Calculated properties

vdW-DF2 run on sinoite (disilicon dinitride oxide) finished: elastic stiffness c33 = 329 GPa, elastic stiffness c44 = 137 GPa, elastic stiffness c66 = 72.0 GPa
PET-MAD (a learned potential that was trained on r²SCAN), at its own relaxed structure and not DFT's run on m-lithium zirconate finished: atomic volume = 10.1 Å³/atom
optB86b-vdW run on jadarite (NaLiHSiB3O8) finished: G (polycrystalline average) = 36.3 GPa, polycrystalline Young's modulus E = 90.1 GPa, orientation-averaged Poisson's ratio = 0.241, elastic stiffness c11 = 123 GPa, elastic stiffness c12 = 30.7 GPa, elastic stiffness c13 = 13.8 GPa
SCAN run on trigonal lithium niobate finished: atomic volume = 10.5 Å³/atom; vs lab value: volume = 10.62 Å³/atom (293 K, diffraction)